crystal	space group	case	method	remark	result	lab value
TaRu5Si4	P4/mmm	+1.5% biaxial strain in the (110) plane	optB88-vdW	doubtful	strain energy 5.637 meV per atom	-
CrCl3 (chromium(III) chloride)	R-3c	-	DFT (LDA)	-	total magnetic moment per atom 0.00 μB per atom	CrCl3 (rhombohedral low-temperature phase, R-3): saturation moment per atom = 0.75 μB (in a saturating field, 2 K, magnetization)
RhPdO2	R-3m	-	DFT-r2SCAN	-	formation enthalpy -0.74 eV atom⁻¹	-
RbNa2TaSe4	I-42m	-	PET-OMat-S (machine-learned potential)	-	formation enthalpy -1.05 eV atom⁻¹	-